Computed values

Compound  Space group  System  Method  Volume [Å³/atom]  measured
orthorhombic TiGeTe4  P21212  -  GGA-PBEsol  27.3  -
KAgTe  P-6m2  -  rSCAN  32.4  -
monoclinic Ca3Cd2P4  C2/m  -  GGA-PBEsol  21.5  -
C2HgN2  I-42d  at 2 GPa  HSE06+D3(BJ)  17.9  C2HgN2 (I-42d) at ambient pressure: volume 20.64 Å³/atom (diffraction)
D019 Ti3Sn  P63/mmc  -  optB88-vdW  18.0  -
cubic Ca2ScAuO6  Fm-3m  -  MACE-MPA-0 (machine-learned potential)  12.9  -
cubic Ba3GaO  Pm-3m  -  vdW-DF3-opt1  30.7  -
tetragonal Mg2YSi2  P4/mmm  -  DFT-LDA  19.3  -
tetragonal Cu2CdTiS4  I-42m  -  r2SCAN+rVV10  19.9  -
Na2CuAs  Cmcm  -  DFT-LDA  19.4  -
tetragonal In3PAs2  I-4m2  -  DFT-LDA  26.7  -
orthorhombic AuF2  Cmce  [001] axis strained uniaxially by -2%  vdW-DF2  15.9  -
orthorhombic AlBSb2  Pmn21  -  r²SCAN  23.4  -
MgScAlS4  Imma  -  GGA-PBEsol  19.7  -
Nb3W5  Im-3m  -  PET-OMat-S (machine-learned potential)  16.9  -
cubic MgHfPtZn  F-43m  -  PET-OMat-S (machine-learned potential)  17.2  -